* rhombohedral Li<sub>2</sub>PS<sub>4</sub>Tm<sub>3</sub> (R3m, no. 160): r2SCAN volume 21.6 Å³ per atom
* orthorhombic GeLiPdRu (Pnma, no. 62): r2SCAN volume 13.0 Å³ per atom
* TiFeP (Pnma): PBE volume 12.3 Å³ per atom
* orthorhombic AlCs<sub>2</sub>NaP<sub>2</sub> (Ibam, no. 72): rev-vdW-DF2 volume 28.6 Å³ per atom
* rhombohedral BaCN<sub>2</sub> (barium cyanamide) (R3m, no. 160): r2SCAN volume 20.3 Å³ per atom
* HgMoO4 (C2/c): r2SCAN+rVV10 volume 13.4 Å³ per atom [observed: volume = 13.58 Å³/atom (diffraction)]
* Y2Zr2TcH6 (I4/mmm): r2SCAN volume 12.0 Å³ per atom
* SnPo (P-3m1): r2SCAN+rVV10 volume 38.6 Å³ per atom
* Pb2BeTeO6 (Fm-3m): r2SCAN volume 11.7 Å³ per atom
* hexagonal AsPtSr (P6<sub>3</sub>/mmc, no. 194): PBEsol volume 23.1 Å³ per atom
* CaEuSnCl6 (P3m1): r2SCAN+rVV10 volume 26.3 Å³ per atom
* trigonal C<sub>3</sub>KPtSb (P-3m1, no. 164): r2SCAN volume 18.2 Å³ per atom
* HgCN2 (P21/c): r2SCAN+D4 volume 15.3 Å³ per atom [observed: volume = 15.25 Å³/atom (diffraction)]
* trigonal Re<sub>2</sub>V (P-3m1, no. 164): r2SCAN volume 14.2 Å³ per atom
* tetragonal Ge<sub>2</sub>Os<sub>2</sub>Th (P4/nmm, no. 129): r2SCAN volume 18.4 Å³ per atom
* trigonal BiBrF<sub>2</sub> (P-3m1, no. 164): r2SCAN+rVV10 volume 21.0 Å³ per atom
* orthorhombic Na<sub>3</sub>AsS<sub>4</sub> (sodium thioarsenate) (Pmn2<sub>1</sub>, no. 31): r2SCAN volume 23.9 Å³ per atom
* orthorhombic MgMo<sub>3</sub>N<sub>5</sub>Zn (Pmm2, no. 25), non-spin-polarized: r2SCAN volume 9.8 Å³ per atom
* trigonal H<sub>6</sub>MnNaZr (P3m1, no. 156): r2SCAN volume 9.3 Å³ per atom
* rhombohedral Ca<sub>3</sub>Cu<sub>5</sub>Si<sub>5</sub>Y<sub>6</sub> (R3m, no. 160): r2SCAN volume 24.1 Å³ per atom
* CaSiH (R-3m): r2SCAN+rVV10 volume 17.6 Å³ per atom
* orthorhombic MoN<sub>3</sub>Rb<sub>3</sub> (Cmcm, no. 63): r2SCAN volume 23.8 Å³ per atom
* monoclinic BrGaI<sub>3</sub>Na (P2<sub>1</sub>/c, no. 14): r2SCAN+rVV10 volume 37.7 Å³ per atom
* Mg3NiPt2Sn3 (P3m1): r2SCAN volume 20.1 Å³ per atom
* hexagonal Cu<sub>2</sub>La<sub>3</sub>Si<sub>4</sub> (P-62m, no. 189): r2SCAN+rVV10 volume 21.3 Å³ per atom
* rhombohedral B<sub>2</sub>SSe (R3m, no. 160): r2SCAN volume 15.8 Å³ per atom
* orthorhombic SnI<sub>2</sub> (tin(II) iodide) (Pmmn, no. 59): optB86b-vdW volume 41.2 Å³ per atom
* tetragonal InNb<sub>2</sub>Sb<sub>3</sub> (P-4m2, no. 115): r2SCAN volume 21.9 Å³ per atom
* tetragonal AuSc<sub>2</sub>Si<sub>2</sub> (I4/mmm, no. 139): r2SCAN volume 18.8 Å³ per atom
* tetragonal AlGeNa (P4/nmm, no. 129): r2SCAN volume 21.1 Å³ per atom [observed: volume = 21.46 Å³/atom (diffraction)]
* orthorhombic SSeSn<sub>2</sub> (Pmc2<sub>1</sub>, no. 26): vdW-DF3-opt2 volume 25.9 Å³ per atom
* hexagonal BeKSb (P6<sub>3</sub>/mmc, no. 194): PBEsol volume 26.9 Å³ per atom